SrSF (#12)
functional: HSE
lowest optical-branch frequency at the BZ center (negative for an imaginary mode): 90.37 1/cm

hafnium nickel copper silicide (HfNiCuSi$_2$) (#119)
functional: GGA-PBEsol
average volume per atom: 13.5 Å3/atom

intermetallic PdAuCuSn$_2$ (#156)
functional: HSE
average volume per atom: 18.9 Å3/atom

Cu3Au-type Pt$_3$Cd, under biaxial strain of +0.8% in the (001) plane
functional: LDA
average volume per atom: 15.4 Å3/atom

Bi$_4$Se$_2$S (#166), at 1.5 GPa
functional: r2SCAN+D3(BJ)
lowest optical-branch frequency at the BZ center (negative for an imaginary mode): 27.09 1/cm

intermetallic ZrCoBi (#216), under uniaxial strain of +2% in the [110] direction
functional: HSE
calculated E$_{gap}$: 1.21 eV

rubidium magnesium cadmium fluoride (Rb$_2$MgCdF$_6$) (#225)
functional: mBEEF
electron band mass: 0.59 m₀

Ag2HgSnSe4 (I-42m)
functional: r²SCAN
formation energy: -0.29 eV per atom

Zn2SnPbSb4 (I-4)
functional: LDA
DOS near E$_F$ (about ±0.2 eV): 0.077 states/eV per atom

lanthanum zinc aluminum silicide (La$_6$Zn$_4$AlSi) (#139)
functional: GGA-PBEsol
average volume per atom: 25.1 Å3/atom

intermetallic CrRh$_2$ (#194)
functional: HSE
formation energy: 0.25 eV per atom

Ga$_4$In$_2$N$_2$SbAs$_3$ (#1)
functional: GGA-PBEsol
bulk modulus K: 80 GPa

RbK3Na2As2 (P3m1)
functional: r2SCAN+SOC
calculated smallest valence-to-conduction band gap at the same k-point: 0.513 eV

Na2SrPbBr6 (R3)
functional: GGA-PBEsol
bulk modulus K: 19 GPa

barium titanium nitride (BaTi$_2$N$_3$) (#71)
functional: r²SCAN
bulk resistivity at room temperature: 52.3 μΩ cm

barium lithium arsenide (BaLi$_4$As$_2$) (#166)
functional: r²SCAN
formation energy: -1.00 eV per atom

intermetallic Cu$_4$SnBi (#216)
functional: r²SCAN
formation energy: 0.19 eV per atom

CGe$_2$Si$_5$ (#160)
functional: optPBE-vdW
average volume per atom: 18.8 Å3/atom

copper indium gallium sulfide (CuInGa$_4$S$_8$) (#111)
functional: GGA-PBEsol
remark: doubtful
hole eff. mass (directional harmonic avg.): 1.269 m₀

theta-manganese mononitride (#139), under biaxial strain of +0.8% in the (001) plane
functional: MACE-MPA-0 (machine-learned potential)
average volume per atom: 9.2 Å3/atom

RbLiTeF$_6$ (#149)
functional: HSE
calculated smallest valence-to-conduction band gap at the same k-point: 5.370 eV

dimanganese phosphide (#129), at the lattice parameters of Mn$_2$As
functional: PBEsol+DMFT
highest long-lived on-site d-electron moment in the paramagnetic (PM) phase: 3.784 μB
maximum equal-time d-shell moment: 3.893 μB

kesterite copper zinc tin selenide (#82)
functional: PET-OMat-S (machine-learned potential)
average volume per atom: 23.9 Å3/atom
experimental value: Cu2ZnSnSe4 (I-42m): volume = 22.93 Å³/atom (diffraction)

cesium sodium scandium selenide (CsNa$_2$Sc$_3$Se$_6$) (#8)
functional: HISS+SOC
calculated smallest valence-to-conduction band gap at the same k-point: 3.068 eV